PET-OMAD-S (machine-learned potential) run on La2Pd2PBiO2 in P4mm (remark: doubtful: it relaxed to a cell whose proportions differ from the given one's by over 8%) finished: cell volume per atom = 18.9 Å^3/atom
LDA run on TiPdGe in P-62m finished: cell volume per atom = 15.0 Å^3/atom [measured: volume 15.52 Å³/atom (293 K, diffraction)]
r2SCAN run on SnGeO4 in I-4m2, +2% biaxial strain in the (001) plane finished: cell volume per atom = 12.3 Å^3/atom
PBEsol run on In2AlP3 in P-3m1, -2% biaxial strain in the (0001) plane finished: cell volume per atom = 18.5 Å^3/atom
PET-OMAD-S (machine-learned potential) run on WCuAl2 in P4/mmm finished: cell volume per atom = 13.8 Å^3/atom
optB88-vdW run on PbZn3Se4 in P-43m finished: cell volume per atom = 27.7 Å^3/atom
HSE06 run on TiRh7 in Fm-3m, +1% biaxial strain in the (001) plane finished: cell volume per atom = 13.7 Å^3/atom
HSE06 run on SnPb3C2Ge2 in Pmm2, +0.8% biaxial strain in the (001) plane finished: cell volume per atom = 24.1 Å^3/atom
PET-MAD-S 1.6 (machine-learned potential) run on ScBiS2 in P1 (remark: doubtful) finished: cell volume per atom = 25.8 Å^3/atom
LDA run on AuCu4InSn2 in Pmm2 finished: cell volume per atom = 17.1 Å^3/atom
PBEsol run on Sr8RuIr3 in Pm-3m, -1% uniaxial strain along [111] finished: cell volume per atom = 30.1 Å^3/atom
r2SCAN run on fluorite-type SrCl2 in Fm-3m finished: cell volume per atom = 28.5 Å^3/atom [measured: volume 28.30 Å³/atom (diffraction)]
OFR2 run on TiNbZn2 in P4/mmm, +1% uniaxial strain along [100] finished: cell volume per atom = 15.2 Å^3/atom
PBEsol run on Mg5ZnO6 in P-6m2, at 4 GPa finished: cell volume per atom = 10.8 Å^3/atom
r2SCAN+rVV10 run on TiCrN in P4/nmm finished: cell volume per atom = 10.2 Å^3/atom
PBEsol run on Sr2Zn2GeSn in P-6m2 finished: cell volume per atom = 25.5 Å^3/atom